{"formula": "orthorhombic B1 Pd3 Pt1", "sg": "Immm", "xc": "r2SCAN", "energy width ΔE of the hyperbolic window [eV]": 0.00, "average interband contribution to Im(ε) in the 800–2500 nm range": 41}
{"formula": "tetragonal Cu2 Pd5 Sb1 Sr2", "sg": "P4/mbm", "xc": "r2SCAN", "DOS at the Fermi level (SOC included) [per eV per atom]": 0.19}
{"formula": "tetragonal Au1 C1 La2 Ru1", "sg": "P4/mmm", "xc": "r2SCAN", "enthalpy of formation [eV atom⁻¹]": -0.52}
{"formula": "orthorhombic Cs1 Lu1 Mg1 Se3", "sg": "Cmcm", "xc": "r2SCAN+rVV10", "average volume of cesium atoms by Bader partitioning [Å^3]": 38.1, "average volume of lutetium atoms by Bader partitioning [Å^3]": 14.8, "average volume of magnesium atoms by Bader partitioning [Å^3]": 6.2, "average volume of selenium atoms by Bader partitioning [Å^3]": 40.3}
{"formula": "monoclinic As4 Hf2 Ni1 Pd3 Zr1", "sg": "Pm", "xc": "r2SCAN", "shear modulus G [GPa]": 58.3, "E [GPa]": 153, "Poisson's ratio": 0.32, "density [g/cm³]": 9.67, "bulk modulus under hydrostatic loading [GPa]": 137, "A^U": 0.21}
{"formula": "cubic Ga1 Nb6 Pd1", "sg": "Pm-3", "xc": "r2SCAN", "atomic volume [Å^3/atom]": 17.3}
{"formula": "CsGeNbS5", "sg": "P-1", "xc": "r2SCAN+rVV10", "E_hull [meV/atom]": 10, "E_coh [eV atom⁻¹]": 4.37, "density [g/cm³]": 3.65}
{"formula": "tetragonal Al1 Ca1 Ga2 Zn1", "sg": "I-4m2", "xc": "r2SCAN", "average volume of calcium atoms by Bader partitioning [Å^3]": 14.3, "average volume of zinc atoms by Bader partitioning [Å^3]": 18.1, "average volume of gallium atoms by Bader partitioning [Å^3]": 25.6, "average volume of aluminum atoms by Bader partitioning [Å^3]": 11.9}
{"formula": "monoclinic Cd3 Se1 Te2", "sg": "Cc", "xc": "r2SCAN+rVV10 shifted to the HSE06 gap", "static refractive index n(0)": 2.63, "electronic contribution to the dielectric constant": 6.93, "refractive index at a wavelength of 589 nm": 2.89, "long-wavelength birefringence": 0.001, "birefringence at 589 nm": 0.020, "E_onset (direct absorption, α = 1/μm) [eV]": 1.52}
{"formula": "C14H9Cl3N2OS", "sg": "P-1", "xc": "r2SCAN+rVV10", "nearest-neighbour C–Cl distance [Å]": 1.73}
{"formula": "cubic Ge1 Rh7", "sg": "Fm-3m", "xc": "r2SCAN", "average Bader charge of Rh [e]": -0.07, "average Bader charge of Ge [e]": 0.51}
{"formula": "monoclinic C4H10O6Zn", "sg": "C2/c", "xc": "r2SCAN+rVV10 shifted to the HSE06 gap", "E_onset (direct absorption, α = 1/μm) [eV]": 7.17, "computed offset of the absorption onset above the band gap [eV]": 0.17, "E_onset (direct absorption, α = 10/μm) [eV]": 7.82, "α at 589 nm (direct transitions only) [per μm]": 0.00, "ideal solar cell efficiency for a 0.5 μm thick absorber with direct absorption only [%]": 0.0}
{"formula": "triclinic C16H23NO8", "sg": "P1", "xc": "r2SCAN+rVV10 shifted to the HSE06 gap", "static refractive index n(0)": 1.62, "electronic contribution to the dielectric constant": 2.62, "refractive index at a wavelength of 589 nm": 1.64, "long-wavelength birefringence": 0.153, "birefringence at 589 nm": 0.171, "Abbe no.": 41}
{"formula": "triclinic C28H30O2S2", "sg": "P-1", "observed": "volume = 9.95 Å³/atom (293 K, diffraction)", "xc": "r2SCAN+rVV10", "atomic volume [Å^3/atom]": 9.2}
{"formula": "Ra3Fe2O6", "sg": "I4/mmm", "xc": "r2SCAN+U", "effective hole mass parallel to the ab plane [m₀]": 1.1}
{"formula": "hexagonal Fe2 Hf3 Zn3", "sg": "P-62m", "xc": "r2SCAN", "small-sphere absorption in water over the 400–700 nm range [μm²/μm³]": 15, "small-sphere absorption in water over the 700–1350 nm range [μm²/μm³]": 4.2}
{"formula": "beta-NiZn", "sg": "Pm-3m", "xc": "r2SCAN", "shear modulus G [GPa]": 52.2, "E [GPa]": 142, "Poisson's ratio": 0.36, "density [g/cm³]": 8.90, "bulk modulus under hydrostatic loading [GPa]": 171, "A^U": 10}
{"formula": "tetragonal Cr2 Ni1 Ru1", "sg": "I4/mmm", "xc": "r2SCAN", "450 nm reflectance [%]": 59, "550 nm reflectance [%]": 63, "633 nm reflectance [%]": 60, "650 nm reflectance [%]": 59}
{"formula": "AgHP2O6", "sg": "C2/c", "xc": "HSE06", "computed E_gap [eV]": 4.04}
{"formula": "orthorhombic Ga1 I3 K2", "sg": "Immm", "xc": "r2SCAN+SOC", "spin-orbit-induced spin splitting in the valence band [meV]": 0.00, "valence-band spin-splitting constant [eV Å]": 0.00, "spin splitting Δ_CB [meV]": 0.00, "conduction-band spin-splitting coefficient α [eV Å]": 0.00}
{"formula": "tetragonal Au8 Cu4 La1", "sg": "I4/mmm", "xc": "r2SCAN", "La 5d electron count per atom (filled states)": 2.2, "centroid of the occupied La 5d PDOS (E_F = 0) [eV]": -3.61, "La 4f electron count per atom (filled states)": 0.2, "centroid of the occupied La 4f PDOS (E_F = 0) [eV]": -2.82, "Cu 3d electron count per atom (filled states)": 9.8, "centroid of the occupied Cu 3d PDOS (E_F = 0) [eV]": -2.65}
{"formula": "tetragonal Mn1 Ni1 P2 Sr1", "sg": "I-4m2", "xc": "r2SCAN", "computed E_gap [eV]": 0.00}
{"formula": "hexagonal Ga3 Ge1 La2", "sg": "P-6m2", "xc": "r2SCAN", "atomic volume [Å^3/atom]": 23.6}
{"formula": "MgAg4Al", "sg": "Amm2", "xc": "r2SCAN", "shear modulus G [GPa]": 25.7, "E [GPa]": 70.6, "Poisson's ratio": 0.37, "density [g/cm³]": 7.85, "bulk modulus under hydrostatic loading [GPa]": 93.7, "A^U": 6.0}